Simulation summary

Mg2NiF6 (P42/mnm), (210) surface by DFT-r2SCAN (remark: may be polar) → surface energy 0.91 J/m2
Li4(C2)(CN2) (P4/mmm) by DFT-r2SCAN → formation energy -0.42 eV/atom
monoclinic Sn3Y2Te6 (C2/m, No. 12) by r²SCAN+rVV10 → volume 33.7 Å³/atom
Ni(NO3)2 (P-1), (011) surface by r²SCAN+U+rVV10 → surface energy 0.42 J/m2
trigonal Al4Ni5As2 (P-3m1, No. 164) by DFT-r2SCAN → volume 14.1 Å³/atom
rhombohedral TiRa4O6 (R-3c, No. 167) by DFT-r2SCAN → density 8.33 g/cm³, energy above competing phases 102 meV/atom, cohesive energy 5.36 eV/atom
SbTe2 (P3m1) by r²SCAN+D4 → elongation of the equilibrium shape 1
cubic AuBaSi (100) surface (P2_13, No. 198) by DFT-r2SCAN → surface energy 0.78 J/m2
cubic Sr27O26Te (Fm-3m, No. 225) by DFT-HSE06 → calculated band gap with spin-orbit coupling 3.78 eV
tetragonal Zr2As (P4/nmm, No. 129) by r²SCAN+rVV10 → volume 19.7 Å³/atom
AlGe2Se6 (C222) by r²SCAN+rVV10 → bulk modulus 27 GPa
trigonal Ba24IrB8O24P7 (P-3m1, No. 164) by DFT-r2SCAN → volume 22.2 Å³/atom
orthorhombic PbB2O4 (lead metaborate) (Pbcn, No. 60) by DFT-r2SCAN → shear modulus 27 GPa, Young's modulus 70 GPa
tetragonal AlHf9Si4 (I4/mcm, No. 140) by DFT-r2SCAN → volume 18.7 Å³/atom
Ag2MgGeSe4 (I-4) by GLLB-SC → calculated excess of the least direct gap over the band gap in GLLB-SC 0.00 eV
Ti2Nb2C3As (P63/mmc) by DFT-PBEsol → shear modulus 142 GPa, Young's modulus 356 GPa
cubic AuPt4La (111) surface (F-43m, No. 216) by DFT-r2SCAN → surface energy 1.31 J/m2
monoclinic CaNaSbO4 (P2_1/c, No. 14) by DFT-r2SCAN → depth of the self-trapped hole's level 2.41 eV, hole self-trapping energy 1.06 eV
monoclinic BiNdSr2O6 (P2_1/c, No. 14) by DFT-HSE06 (remark: 4f levels left out) → calculated band gap 3.59 eV
triclinic Al4In4NiMgF30 (P-1, No. 2) by r²SCAN+rVV10 → volume 12.0 Å³/atom
BaLa3Sb3 (R3c) by r²SCAN+rVV10 → formation energy -1.32 eV/atom
Ti2GeO6 (Ibam) by HSEsol → calculated band gap 5.67 eV
orthorhombic ZrYGe2 (Pmn2_1, No. 31) by DFT-r2SCAN → bulk modulus 104 GPa
orthorhombic Cr5Si (Cmmm, No. 65) by DFT-PBEsol → density 7.15 g/cm³, energy above competing phases 69 meV/atom, states at Fermi level 0.41 per eV per atom
Cs3Be2AsS2 (C2/m) by HSEsol → volume 28.8 Å³/atom
monoclinic Ti5O2 (C2/c, No. 15) by DFT-r2SCAN → net magnetic moment 0.00 μB/atom
tetragonal CaCs2H2Cl2 (I4/mmm, No. 139) by an estimate of Ce³⁺'s light (PBEsol ΔSCF and a learned potential's force constants, scaled to measurement) → estimated energy of Ce³⁺'s 5d-4f emission 2.35 eV
tetragonal AlZn2Cd2LiS6 (I-42d, No. 122), S-site P by the study of a defect (r²SCAN+rVV10, along one configuration coordinate) → defect's Huang-Rhys factor 11.3, room-temperature width of the acceptor's emission band 0.35 eV
trigonal Ta2Sc4C5 (P-3m1, No. 164) by DFT-r2SCAN → formation energy -0.71 eV/atom
tetragonal Sn9Ru14Ta5 (I4/mmm, No. 139) by DFT-r2SCAN (remark: the magnetic order is undecided) → net magnetic moment 0.00 μB/atom
orthorhombic GaSi2As (Pmn2_1, No. 31) by DFT-r2SCAN → calculated least direct gap 1.09 eV
Nb5Ge4 (P63/mcm) by DFT-r2SCAN → bulk modulus 182 GPa